DFT results

* ordered W0.25Mo0.75Te2 (P-6m2, #187), biaxial ε∥ = -2.4%, (0001) plane: rev-vdW-DF2 lattice parameter along the a axis 3.450 Å, unit-cell parameter c 28.51 Å, ρ_calc 8.437 g/cm^3, mean nearest-neighbor separation 2.719 Å, shortest W–neighbor distance in the first coordination shell 2.724 Å, largest W–ligand distance in the first coordination shell 2.724 Å
* ordered AlP0.25As0.75 (Amm2, #38), biaxial ε∥ = -1.6%, (001) plane: MACE-MPA-0 (machine-learned potential) volume 22.4 A^3/atom
* rocksalt lithium chloride: PBEsol me* 0.46 mₑ
* In2GaAlO6 (R3), +2% uniaxial strain along [0001], other dimensions held: PBEsol computed minimum direct energy gap 2.101 eV
* ordered ScAl0.5Ga0.5O3 (R3, #146): PBEsol me* 0.58 mₑ
* Ru2PtCuAl (I4mm, #107): SevenNet-l3i5 (machine-learned potential) bulk modulus B 286 GPa
* stannous telluride (SnTe) (R-3m, #166), constrained to the GeTe lattice: rVV10 bulk modulus B 70 GPa; vs experiment: unstrained SnTe (Fm-3m): bulk modulus 37.8 GPa (isotropic average of measured elastic constants)
* ordered CsBr0.5I0.5 (P4/mmm, #123), biaxial ε∥ = -1%, (001) plane: MACE-MPA-0 (machine-learned potential) volume 45.6 A^3/atom